DFT results

HSE06 predicts that monoclinic Tl$_2$YScS$_4$ (P2/m, monoclinic) has a calculated least direct gap of 2.01 eV, a calculated band gap with spin-orbit coupling of 1.34 eV and a calculated least direct gap with spin-orbit coupling of 1.88 eV.

HSE06 predicts that monoclinic Zn$_2$HfF$_8$ (C2/m, monoclinic) has a calculated least direct gap of 7.55 eV, a calculated band gap with spin-orbit coupling of 7.20 eV and a calculated least direct gap with spin-orbit coupling of 7.54 eV.

r²SCAN+U predicts that monoclinic Al$_2$CrO$_5$ (C2/c, monoclinic) has a calculated least direct gap of 0.70 eV.

HSE06 predicts that CaBiO2Cl (P21/m) has a calculated least direct gap of 4.94 eV, a calculated band gap with spin-orbit coupling of 4.38 eV and a calculated least direct gap with spin-orbit coupling of 4.74 eV.

HSE06 predicts that monoclinic C$_6$H$_{16}$Cl$_2$N$_2$Pd (Cc, monoclinic) has a calculated least direct gap of 4.13 eV and a calculated band gap with spin-orbit coupling of 4.03 eV.

Experiment gives CuScS2 (P3m1) a smallest direct gap of 2.3 eV (optical absorption). r²SCAN gives monoclinic CuScS$_2$ (P2/m, monoclinic) a calculated least direct gap of 1.45 eV.

r²SCAN+rVV10 gives monoclinic LiBeInBr$_4$ (P2$_1$/m, monoclinic) a calculated least direct gap of 3.97 eV.

HSE06 predicts that orthorhombic Ba$_3$MgSn$_2$ (Ibam, orthorhombic) has a calculated least direct gap of 0.56 eV, a calculated band gap with spin-orbit coupling of 0.55 eV and a calculated least direct gap with spin-orbit coupling of 0.55 eV.

HSE06 gives triclinic Fr$_3$CoF$_6$ (P$\bar{1}$, triclinic) a calculated least direct gap of 4.20 eV and a calculated band gap with spin-orbit coupling of 4.14 eV.

HSE06 gives orthorhombic K$_2$AgP (Cmcm, orthorhombic) a calculated least direct gap of 1.95 eV and a calculated band gap with spin-orbit coupling of 1.82 eV.

HSE06 gives monoclinic GdErCl$_6$ (C2, monoclinic) (remark: 4f levels left out) a calculated least direct gap of 5.93 eV.

r²SCAN+rVV10 gives monoclinic CsPHS$_3$ (Cm, monoclinic) a calculated least direct gap of 2.19 eV.